{"formula": "rock-salt NaF", "measured": "volume 12.49 Å³/atom (341 K, diffraction)", "xc": "PET-MAD-S 1.6 (machine-learned potential)", "cell volume per atom [Å³ per atom]": 12.1}
{"formula": "trigonal CdPt₂Se₃", "sg": "P3̄m1", "xc": "DFT-PBEsol", "cell volume per atom [Å³ per atom]": 20.5}
{"formula": "hexagonal ZrSeTe", "sg": "P6₃mc", "xc": "rev-vdW-DF2", "cell volume per atom [Å³ per atom]": 28.6}
{"formula": "rhombohedral Zn₃BeSe₄", "sg": "R3m", "xc": "DFT-PBEsol", "cell volume per atom [Å³ per atom]": 21.1}
{"formula": "C", "sg": "R-3m", "case": "+1% uniaxial strain along [11-20]", "measured": "unstrained C (Fd-3m): volume 5.67 Å³/atom (diffraction)", "xc": "r2SCAN+rVV10", "cell volume per atom [Å³ per atom]": 9.0}
{"formula": "SiGe", "sg": "Imm2", "xc": "DFT-r2SCAN", "cell volume per atom [Å³ per atom]": 22.6}
{"formula": "monoclinic GeC", "sg": "Cm", "xc": "DFT-PBE", "cell volume per atom [Å³ per atom]": 12.5}
{"formula": "C14 Os₂Y", "case": "ε_biax = -3% in the (0001) plane", "xc": "DFT-r2SCAN", "cell volume per atom [Å³ per atom]": 17.3}
{"formula": "monoclinic Cu₇InO₄", "sg": "P2/m", "case": "ε_biax = -1.5% in the (100) plane", "xc": "DFT-PBE", "cell volume per atom [Å³ per atom]": 14.7}
{"formula": "cubic Na₃OI", "sg": "Pm3̄m", "xc": "RPBE", "cell volume per atom [Å³ per atom]": 22.7}
{"formula": "monoclinic Cu₄AgCo", "sg": "Pm", "xc": "DFT-PBEsol", "cell volume per atom [Å³ per atom]": 12.1}
{"formula": "orthorhombic NbZr₂HfN₄", "sg": "Cmmm", "xc": "DFT-PBE", "cell volume per atom [Å³ per atom]": 11.8}